Crystal & Space group & Case & Theory & Computed minimum direct band gap [eV] & expt. \\
\hline
In2YAlN4 & Pm & - & GW (G0W0 from PBEsol) & 1.725 & - \\
GaAlAsP & #6 & - & PBEsol & 1.316 & - \\
beta-Ga$_{2}$O$_{3}$ & #12 & - & r2SCAN & 3.003 & smallest direct gap = 4.9 eV (β, ARPES) \\
Sc$_{2}$AlN$_{3}$ & #139 & +1% uniaxial strain along [110] & r²SCAN0 & 2.539 & - \\
Y8O8STe3 & P4/mmm & at 2 GPa & PBEsol & 1.584 & - \\
ScGaAl$_{2}$N$_{4}$ & #156 & - & PBEsol0 & 4.960 & - \\
La$_{2}$Lu$_{2}$N$_{3}$F$_{3}$ & #6 & +1% biaxial strain in the (001) plane & HSEsol & 3.034 & - \\
CuP$_{2}$ & #14 & - & PBEsol & 0.796 & - \\
AlB$_{3}$N$_{2}$As$_{2}$ & #25 & - & PBE0@PBE & 2.362 & - \\
HfZrO4 & Pmmn & - & WC & 4.138 & - \\
ordered NaCl$_{0.5}$I$_{0.5}$ & #38 & on the lattice of In2ClI & PW91 & 3.160 & - \\
rhombohedral perovskite LaAlO$_{3}$ & - & +3% uniaxial strain along [0001], other dimensions held & HSE06+D3(BJ) & 5.551 & unstrained LaAlO3 (perovskite, R-3c): band gap = 5.6 eV \\
TeO3 & R-3c & -3% biaxial strain in the (0001) plane & LDA & 1.124 & - \\
MoSeTe & #187 & +2.4% biaxial strain in the (0001) plane, other dimensions held & HSE03 & 0.537 & - \\
β-Si$_{3}$N$_{4}$ & - & - & PBE & 4.569 & Si3N4 (c (cubic), Fd-3m): band gap = 4.8 eV \\
diamond cubic Si & Fd-3m & - & PBE0 & 4.069 & smallest direct gap = 3.4 eV (diamond, approximate) \\
ZnGeO$_{2}$ & #129 & - & HSEsol & 2.946 & - \\
AlB$_{3}$P$_{4}$ & #215 & - & HSE06 & 1.753 & - \\
high quartz (SiO$_{2}$) & - & - & PBE & 5.733 & SiO2 (P42/mnm): optical gap = 8.75 eV (single crystal, 290 K, optical absorption threshold) \\
Mg$_{2}$GeSiN$_{4}$ & #7 & +1.5% uniaxial strain along [100] & PBE0 & 5.990 & - \\
Sn$_{2}$ZrTiO$_{6}$ & #123 & on the lattice of Pb2ZrTiO6 & PBE & 1.219 & - \\
BaCaSn2O6 & P4/mmm & - & HSE06@PBE & 3.780 & - \\
NaBaZrBiO6 & F-43m & +1% biaxial strain in the (001) plane & RPBE & 1.452 & - \\
B$_{4}$N$_{3}$As & #25 & on the lattice of B4N3P & r2SCAN & 0.460 & - \\